{"formula": "Ba3Pb2Nb4O15", "sg": "P3m1, trigonal", "xc": "PBEsol", "formation energy [eV/atom]": -2.67}
{"formula": "ordered In0.25Al0.75Se", "sg": "P6_3mc, hexagonal", "xc": "SCAN", "median energy of the optical transitions [eV]": 5.452}
{"formula": "CrFeRhGe", "sg": "F-43m", "xc": "PBEsol", "volume [Å³/atom]": 12.4}
{"formula": "Fe6Ga2N", "sg": "Fm-3m", "xc": "vdW-DF-cx", "density of states within about 0.2 eV of the Fermi level [states/eV per atom]": 0.920, "spin polarisation near the Fermi level [%]": -26.71, "largest spin moment on one atom [μB]": 1.714}
{"formula": "Sr2ScPt4Ga3", "sg": "P-4m2, tetragonal", "xc": "SevenNet-l3i5 (machine-learned potential)", "formation energy [eV/atom]": -0.93}
{"formula": "ordered W0.75Mo0.25O3", "sg": "I4mm, tetragonal", "case": "under biaxial strain of +2% in the (110) plane", "xc": "vdW-DF3-opt1", "theoretical band gap [eV]": 0.36}
{"formula": "Rb4HfSe4", "sg": "I-42m, tetragonal", "case": "under biaxial strain of +2.25% in the (001) plane", "xc": "HSE06", "lattice constant a [Å]": 8.296, "density [g/cm³]": 2.926, "mean distance to the nearest neighbour [Å]": 2.898, "shortest distance from Hf to its first shell of neighbours [Å]": 2.522, "longest distance from Hf to its first shell of neighbours [Å]": 2.522}
{"formula": "ScSiO", "sg": "R-3m", "xc": "RPA@r2SCAN", "formation energy [eV/atom]": -2.21}
{"formula": "beta-SnSe", "sg": "Cmcm", "case": "+1.5% biaxial strain in the (001) plane", "xc": "rVV10", "remark": "doubtful", "hole mass (harmonic mean over directions) [m_e]": 0.099, "expt.": "unstrained SnSe (orthorhombic, distorted NaCl, Pnma): hole mass 0.15 m_e"}
{"formula": "ScInTe3", "sg": "Cmc2_1, orthorhombic", "xc": "HSE06+D3", "volume [Å³/atom]": 33.3}
{"formula": "SnZn5S2Se4", "sg": "C2/m, monoclinic", "xc": "r²SCAN", "mean distance from the Zn site to its 6 nearest neighbours [Å]": 2.689}
{"formula": "Ag2P2Se7", "sg": "C2/m", "xc": "BEEF-vdW", "density of states within about 0.4 eV of the Fermi level [states/eV per atom]": 0.803}
{"formula": "RbLi2BrCl2", "sg": "Immm, orthorhombic", "case": "+1.6% strain applied along the [010] axis", "xc": "HSE06", "longest distance from Rb to its first shell of neighbours [Å]": 3.461}
{"formula": "Ni2CoAl4", "sg": "R-3m, rhombohedral", "xc": "r2SCAN+rVV10", "formation energy [eV/atom]": -0.14}
{"formula": "ZrTe5", "sg": "Cmcm", "case": "-2% biaxial strain in the (001) plane", "xc": "r2SCAN+D3(BJ)", "theoretical band gap [eV]": 0.00, "expt.": "unstrained ZrTe5 (orthorhombic Cmcm): band gap 0.01 eV (single crystal, 2 K, magneto-optical transmission)"}
{"formula": "In4GaN5", "sg": "I-4m2", "xc": "r²SCAN", "remark": "doubtful: the gap is so narrow that the bands may be crossed or inverted", "theoretical band gap [eV]": 0.12, "expt.": "Ga0.2In0.8N (alloy, P63mc): band gap 0.98 eV (film, 10 K, photoluminescence)"}
{"formula": "TiMnIrPt", "sg": "Pmmm, orthorhombic", "case": "lattice fixed to that of TiMnCoPt", "xc": "r²SCAN", "remark": "doubtful: it relaxed to a cell whose proportions differ from the given one's by over 8%", "net magnetic moment [μB/atom]": 0.95}
{"formula": "LaAu4Pb3", "sg": "P4/mmm", "xc": "PBEsol", "remark": "without LO-TO splitting", "highest zone-center phonon frequency [cm-1]": 164}
{"formula": "ZnSbAs", "sg": "P3m1, trigonal", "case": "under biaxial strain of -3% in the (0001) plane", "xc": "PET-OMAD-S (machine-learned potential)", "volume [Å³/atom]": 20.5}
{"formula": "Hf4FeCuP2", "sg": "Pm", "case": "+2% uniaxial strain along [001]", "xc": "r²SCAN", "lattice constant a [Å]": 5.162, "lattice constant b [Å]": 3.538, "lattice constant c [Å]": 7.588, "density [g/cm³]": 11.37, "mean distance to the nearest neighbour [Å]": 2.471, "shortest distance from Hf to its first shell of neighbours [Å]": 2.577}
{"formula": "K2CuAuC4", "sg": "P4/mmm, tetragonal", "xc": "HSE06", "theoretical smallest direct gap [eV]": 2.952}
{"formula": "CaMgCo2Si2", "sg": "P-3m1, trigonal", "case": "under 9 GPa", "xc": "PBEsol", "net magnetic moment [μB/atom]": 0.03}
{"formula": "LiCd2InTe4", "sg": "I-42m, tetragonal", "xc": "r²SCAN", "shear modulus (Hill average) [GPa]": 13.11, "Young's modulus (Hill average) [GPa]": 34.70, "elastic constant C11 [GPa]": 42.77, "elastic constant C12 [GPa]": 26.41, "elastic constant C13 [GPa]": 27.93}
{"formula": "hexagonal CdTe", "case": "+1.5% [0001]/[11-20] shear strain", "xc": "HSE06", "theoretical band gap [eV]": 1.53, "expt.": "CdTe (P63mc): band gap 1.47 eV (film, UV-Vis absorption)"}